CaCu<sub>4</sub>P<sub>2</sub> in #166, O dopant on a P site, 1 in every 8 substituted; r²SCAN+rVV10; average DOS within approximately ±0.4 eV of the Fermi level: 0.197 states/eV per atom
MgSnP in P4/nmm; GGA-PBEsol; lowest optical-branch frequency at the BZ center (negative for an imaginary mode): 40.62 cm^-1
Sr<sub>3</sub>As<sub>2</sub> in #71, (010) face, d<sub>slab</sub> = 6.0 Å; TM; calculated electronic band gap: 0.50 eV
RuRhGa2 in P4/mmm, neutral Rh vacancy, 32-atom cell; GGA-PBEsol; average DOS within approximately ±0.4 eV of the Fermi level: 0.461 states/eV per atom
MnP-type PtSi, (110) face, d<sub>slab</sub> = 7.6 Å; WC (remark: doubtful: it includes the strain energy of another functional's geometry); surface energy σ: 1.81 J/m²
Ta<sub>2</sub>Mo in #12, (100) face, d<sub>slab</sub> = 12.0 Å; r²SCAN+SOC; WF: 3.95 eV
Zr2PtPdGa2 in P-6m2, neutral Ga vacancy (next to 3 Pt), 36-atom cell, from the pure elements; PET-OMat-S (machine-learned potential); formation energy E<sub>f</sub>: 2.08 eV
TiPtS<sub>2</sub>Se<sub>2</sub> in #6, Sb dopant on a Se site (next to 1 Pt and 2 Ti), 1 in every 8 substituted; r²SCAN+rVV10; substitution energy E<sub>sub</sub>: 1.24 eV
Ti2C in Pnma, (100) surface, 9.9 Å film; DFT-LDA; average DOS within approximately ±0.2 eV of the Fermi level: 0.871 states/eV per atom
Mn4Fe3CoAl4 in I4mm; r²SCAN (remark: doubtful: the cell isn't fully relaxed); average volume per atom: 12.8 Å3/atom
oP10-CrB<sub>4</sub>, (001) face, d<sub>slab</sub> = 7.1 Å; r²SCAN; average DOS within approximately ±0.2 eV of the Fermi level: 0.252 states/eV per atom; spin polarisation of the electronic states near the Fermi level: -33.00 %; max. atomic spin moment m<sub>s</sub>: 1.301 μ_B
Ta<sub>10</sub>Ge<sub>7</sub> in #162, Zn dopant on a Ge site (6-fold site), 1 in every 14 substituted; r²SCAN+SOC; substitution energy E<sub>sub</sub>: 0.59 eV
CsPdCl3 in Ibam, Ga substituting for Pd, 1 in 8; GGA-PBEsol; calculated largest gap near E<sub>F</sub>: 1.177 eV; calculated ε(lowest unoccupied) − ε(highest occupied): 0.056 eV
La<sub>8</sub>Al<sub>2</sub>Ge in #12; HSE (remark: doubtful: it includes the strain energy of another functional's geometry); ΔH<sub>f</sub>: -0.34 eV per atom
epsilon-GaSe, Ti dopant on a Ga site (site 1 of 2), 1 in every 16 substituted; r²SCAN; calculated largest gap near E<sub>F</sub>: 0.434 eV [measured: undoped GaSe (layered bulk, P-6m2): band gap = 2.1 eV (photoluminescence)]
InAuAs<sub>2</sub> in #12, (010) face, d<sub>slab</sub> = 5.5 Å; GGA-PBEsol; surface energy σ: 0.89 J/m²
Hf<sub>3</sub>AlN in #63, F dopant on a N site, 1 in every 6 substituted; HSE; substitution energy E<sub>sub</sub>: 1.15 eV
Sc<sub>3</sub>NiAl<sub>3</sub>Si<sub>2</sub> in #189; GGA-PBEsol; average DOS within approximately ±0.2 eV of the Fermi level: 0.443 states/eV per atom; VRH shear modulus G: 84.33 GPa; modulus of elasticity (Hill average): 202.9 GPa; elastic stiffness coefficient c<sub>11</sub>: 208.0 GPa; elastic stiffness coefficient c<sub>12</sub>: 63.54 GPa; elastic stiffness coefficient c<sub>13</sub>: 69.26 GPa
Ca<sub>3</sub>WN<sub>3</sub> in #176, (0001) face, d<sub>slab</sub> = 12.5 Å; HSE; WF: 2.81 eV
Ti<sub>3</sub>Ga<sub>2</sub>N in #213, (001) face, d<sub>slab</sub> = 10.2 Å; PET-MAD-S 1.6 (machine-learned potential); surface energy σ: 2.11 J/m²
Cs2TlSb in P21/m; HSE; average volume per atom: 50.5 Å3/atom
BaSbGaS<sub>4</sub> in #11, Cd dopant on a Ga site, 1 in every 4 substituted; N12 (remark: doubtful: it includes the strain energy of another functional's geometry); substitution energy E<sub>sub</sub>: 2.31 eV
Mo<sub>3</sub>WSeS<sub>7</sub> in #8; HSE06+D3(BJ) (remark: doubtful: it includes the strain energy of another functional's geometry); formation energy referenced to the Imm2 phases of Mo<sub>3</sub>WS<sub>8</sub> and Mo<sub>3</sub>WSe<sub>8</sub>: -0.391 meV per atom
La<sub>4</sub>BiAsSe<sub>2</sub> in #10; HSE; bulk elastic modulus: 66 GPa
trigonal CMoN2Nb2 in P3m1, neutral molybdenum monovacancy, 24-atom supercell, elemental reference states; WC (remark: doubtful: it includes the strain energy of another functional's geometry); formation energy E<sub>f</sub>: 5.52 eV
YbNi4Cd in F-43m, Cu substituting for Ni, 1 in 16; HSE (remark: doubtful: it includes the strain energy of another functional's geometry); substitution energy E<sub>sub</sub>: -0.22 eV
Hf<sub>10</sub>MoGe<sub>5</sub> in #38, far configuration; OFR2 (remark: doubtful: it includes the strain energy of another functional's geometry); binding energy E<sub>b</sub> of the defect pair (negative for attraction): 0.366 eV
Sc<sub>3</sub>ZnO in #176; HISS; average DOS within approximately ±0.4 eV of the Fermi level: 0.633 states/eV per atom
WMo in Amm2, (010) surface, 4.4 Å film; r²SCAN+SOC; WF: 4.53 eV
Zr<sub>4</sub>CN in #109, (110) face, d<sub>slab</sub> = 8.1 Å; r²SCAN; average nearest-neighbor distance ⟨d<sub>NN</sub>⟩: 2.232 Å; film thickness t from the outermost nuclear positions: 7.089 Å; minimum interatomic distance: 2.112 Å
La<sub>2</sub>SnI<sub>2</sub> in #164, 2D sheet, 2-layer; LAK; electron affinity (EA): 4.16 eV
Cs<sub>2</sub>Te<sub>3</sub> in #71, neutral Cs interstitial, in the cesium-rich limit, using a cell of 35 atoms; HSE (remark: doubtful: it includes the strain energy of another functional's geometry); formation energy E<sub>f</sub>: 0.60 eV